Within r²SCAN+rVV10, BiTi₂Zr (P4₂/mmc, no. 131) is found to have a width of the photon-energy range with indefinite permittivity of 0.00 eV, a chroma in the L*a*b* color space of 5, a L* colour parameter of 77.2, a color coordinate a* of 2, a CIELAB b* of 5 and a minimum ħω_p over polarizations of 2.35 eV.
Within DFT (r2SCAN), K3Ca2BiO6 (C2/m) is found to have a magnetization M of 0.00 μ_B/atom.
The (103) surface plane of Ir₃Ti₄W (I4/mmm, no. 139) was studied in DFT (r2SCAN), where its E_surf equals 2.66 J/m².
Within DFT (r2SCAN), Co₂GeTi (F4̄3m, no. 216) is found to have a largest atomic magnetic moment of 1.70 Bohr magnetons, a Js of 0.00 T, a spin polarization ratio at the Fermi energy (absolute value) of 0.00 % and a lowest energy among non-FM spin configurations, referenced to FM of -25 meV per magnetic atom. Measurements on Co2GeTi (L2_1 Heusler, Fm-3m) find a saturation moment per atom of 0.485 μB (5 K, SQUID magnetometry).
Within DFT (r2SCAN), Hg2SnSiP4 (I-4) is found to have a largest eigenvalue of κ_lat (r2SCAN, phonon BTE, T = 300 K) of 1.95 W/(m K).
Within r²SCAN+rVV10, AgGaHg₂Se₄ (Cm, no. 8) is found to have a mean atomic volume of 26.6 Å³/atom.
Within DFT (r2SCAN), AgSbTe (Pnma) is found to have a rigidity modulus of 11 GPa and a Young's modulus of 29 GPa.
Within hybrid DFT (HSE06), Cd₂MgTe₄Zn (I4̄, no. 82) is found to have a lattice thermal conductivity along the most conductive direction at 300 K from the Boltzmann transport equation with HSE06 of 5.45 W/(m K) and a κL enhancement of the isotopically pure crystal over natural abundance at 300 K in HSE06 of 1.7 %.